Computed values

Q: What does HSE give for Hf2GePtS8 [C2/m]?
A: The ρ is 5.658 g/cm^3, the ⟨d_NN⟩ is 2.428 Å, the unit cell dimension a is 12.21 Å, the cell length b is 7.276 Å, the unit-cell parameter c is 7.011 Å and the interaxial angle β in the conventional cell is 123.8 degrees.

Q: What does r²SCAN give for PtCu3 [C2/m]?
A: The ρ is 12.73 g/cm^3, the ⟨d_NN⟩ is 2.551 Å, the unit cell dimension a is 8.590 Å, the cell length b is 2.739 Å, the unit-cell parameter c is 4.388 Å and the interaxial angle β in the conventional cell is 103.0 degrees.

Task: estimate the r²SCAN result for AgSbSe [Pmn2_1].
Answer: ρ 6.760 g/cm^3, ⟨d_NN⟩ 2.616 Å, unit cell dimension a 4.001 Å, cell length b 5.572 Å, unit-cell parameter c 6.802 Å and ⟨d⟩ from the Ag site to its 6 NNs 2.798 Å

Task: estimate the r²SCAN result for LiTiRhPb [F-43m] (+1% uniaxial strain along [001]).
Answer: ρ 9.417 g/cm^3, ⟨d_NN⟩ 2.755 Å, shortest center-to-vertex distance in the Ti coordination polyhedron 2.755 Å, longest Ti–X distance (X = first-shell neighbor) 2.755 Å and mean lateral strain ε_lat -0.387 %

Task: estimate the HSE06+D3 result for ordered SbSeBr0.25Cl0.75 [P3m1].
Answer: ρ 4.707 g/cm^3, ⟨d_NN⟩ 2.783 Å, unit cell dimension a 7.975 Å, unit-cell parameter c 6.335 Å, mean nearest-neighbour (NN) distance of chlorine for a coordination number of 3 2.857 Å and mean nearest-neighbour (NN) distance of bromine for a coordination number of 3 2.998 Å

Task: estimate the r²SCAN result for ZnMnO3 [R-3].
Answer: ρ 5.751 g/cm^3, ⟨d_NN⟩ 1.907 Å, unit cell dimension a 4.948 Å, unit-cell parameter c 13.76 Å and ⟨d⟩ from the Zn site to its 6 NNs 2.122 Å
Experiment gives it a = 4.965, c = 13.8 Å (trigonal).

Q: What does r2SCAN+rVV10 give for RuBr3 [C2/m]?
A: The ρ is 5.484 g/cm^3, the ⟨d_NN⟩ is 2.497 Å, the unit cell dimension a is 6.309 Å, the cell length b is 10.76 Å, the unit-cell parameter c is 6.430 Å and the interaxial angle β in the conventional cell is 108.9 degrees.
In the lab, RuBr3 (Pmmn) shows a density of 5.42 g/cm³ (single crystal, directly measured density).

Task: estimate the r²SCAN result for Y3Au2 [Cmmm].
Answer: ρ 8.220 g/cm^3, ⟨d_NN⟩ 2.965 Å, unit cell dimension a 4.651 Å, cell length b 15.18 Å, unit-cell parameter c 3.779 Å and ⟨d⟩ from the Au site to its 9 NNs 3.014 Å

Q: What does GGA-PBEsol give for ordered GeS0.25Se0.5Te0.25 [P4mm]?
A: The ρ is 5.623 g/cm^3, the ⟨d_NN⟩ is 2.601 Å, the unit cell dimension a is 3.974 Å, the unit-cell parameter c is 11.37 Å and the average distance from the Ge site to the atoms in its nearest-neighbour shell is 2.807 Å.

Task: estimate the r²SCAN result for fergusonite YNbO4.
Answer: ρ 5.527 g/cm^3, ⟨d_NN⟩ 1.953 Å, unit cell dimension a 7.081 Å, cell length b 10.98 Å, unit-cell parameter c 5.092 Å and interaxial angle β in the conventional cell 131.8 degrees
Experiment gives it a density of 5.57 g/cm³ (β-fergusonite, calculated from cell) and a = 7.645, b = 10.999, c = 5.317 Å (structure refinement by Weitzel & Schröcke, on the paper's own axes).

Q: What does r²SCAN give for LiCa4Al3N6 [Im-3m]?
A: The ρ is 2.476 g/cm^3, the ⟨d_NN⟩ is 2.018 Å, the unit cell dimension a is 7.638 Å and the ⟨d⟩ from the Al site to its 2 NNs is 1.699 Å.

Q: What does r²SCAN give for B3 MgSe (under biaxial strain of +2% in the (110) plane)?
A: The ρ is 3.200 g/cm^3, the ⟨d_NN⟩ is 2.583 Å, the shortest center-to-vertex distance in the Se coordination polyhedron is 2.583 Å, the longest Se–X distance (X = first-shell neighbor) is 2.602 Å and the relative change in the (110) interplanar spacing is -1.631 %.
Measurements on unstrained MgSe (phase not stated) find a density of 4.21 g/cm³.

Task: estimate the r²SCAN result for ZrVRu2 [P4/mmm].
Answer: ρ 9.323 g/cm^3, ⟨d_NN⟩ 2.657 Å, unit cell dimension a 3.084 Å and ⟨d⟩ from the V site to its 8 NNs 2.598 Å

Q: What does r²SCAN give for ordered Mg0.5Zn0.5RbF3 [Fm-3m]?
A: The ρ is 4.570 g/cm^3, the ⟨d_NN⟩ is 2.198 Å, the unit cell dimension a is 8.166 Å and the ⟨d⟩ from the Rb site to its 12 NNs is 2.887 Å.

Q: What does r²SCAN give for ordered Sc2Se2.5S0.5 [Pm]?
A: The ρ is 4.147 g/cm^3, the ⟨d_NN⟩ is 2.613 Å, the unit cell dimension a is 6.660 Å, the cell length b is 3.847 Å, the unit-cell parameter c is 9.743 Å and the interaxial angle β in the conventional cell is 103.3 degrees.

Q: What does r²SCAN give for YPd5Sn [P4/mmm]?
A: The ρ is 9.760 g/cm^3, the ⟨d_NN⟩ is 2.724 Å, the unit cell dimension a is 4.099 Å, the unit-cell parameter c is 7.490 Å and the ⟨d⟩ from the Sn site to its 8 NNs is 2.654 Å.

Task: estimate the r²SCAN result for ordered Mg0.25Cd0.25Zn0.5O [I-42m].
Answer: ρ 5.357 g/cm^3, ⟨d_NN⟩ 1.995 Å, unit cell dimension a 4.725 Å, unit-cell parameter c 9.202 Å and ⟨d⟩ from the Cd site to its 4 NNs 2.192 Å

Q: What does r²SCAN give for SbTeSe4 [P2/m]?
A: The ρ is 5.775 g/cm^3, the ⟨d_NN⟩ is 2.685 Å, the unit cell dimension a is 5.414 Å, the cell length b is 3.988 Å, the unit-cell parameter c is 7.557 Å and the interaxial angle β in the conventional cell is 95.05 degrees.

Q: What does r²SCAN give for PbHg4S4Se [R3m]?
A: The ρ is 7.144 g/cm^3, the ⟨d_NN⟩ is 2.603 Å, the unit cell dimension a is 4.229 Å, the unit-cell parameter c is 54.79 Å and the ⟨d⟩ from the Pb site to its 4 NNs is 2.928 Å.

Task: estimate the r²SCAN result for Mg5SSe4 [I4/mmm].
Answer: ρ 3.912 g/cm^3, ⟨d_NN⟩ 2.665 Å, unit cell dimension a 3.835 Å, unit-cell parameter c 27.09 Å and ⟨d⟩ from the Mg site to its 6 NNs 2.711 Å

Task: estimate the rVV10 result for SnZnSeTe [Pmn2_1].
Answer: ρ 5.279 g/cm^3, ⟨d_NN⟩ 2.705 Å, unit cell dimension a 4.275 Å, cell length b 12.67 Å, unit-cell parameter c 4.538 Å and ⟨d⟩ from the Zn site to its 3 NNs 2.635 Å

Task: estimate the r²SCAN result for V7W [I4/mmm].
Answer: ρ 8.257 g/cm^3, ⟨d_NN⟩ 2.584 Å, unit cell dimension a 4.254 Å, unit-cell parameter c 12.01 Å and ⟨d⟩ from the W site to its 8 NNs 2.613 Å

Q: What does r²SCAN give for Mg2CdZnSe2S2 [C2]?
A: The ρ is 3.856 g/cm^3, the ⟨d_NN⟩ is 2.429 Å, the unit cell dimension a is 12.80 Å, the cell length b is 5.809 Å, the unit-cell parameter c is 5.805 Å and the interaxial angle β in the conventional cell is 116.5 degrees.

Q: What does r²SCAN give for Al4Se3Po2 [C2/m]?
A: The ρ is 5.909 g/cm^3, the ⟨d_NN⟩ is 2.647 Å, the unit cell dimension a is 12.83 Å, the cell length b is 3.915 Å, the unit-cell parameter c is 9.656 Å and the interaxial angle β in the conventional cell is 117.9 degrees.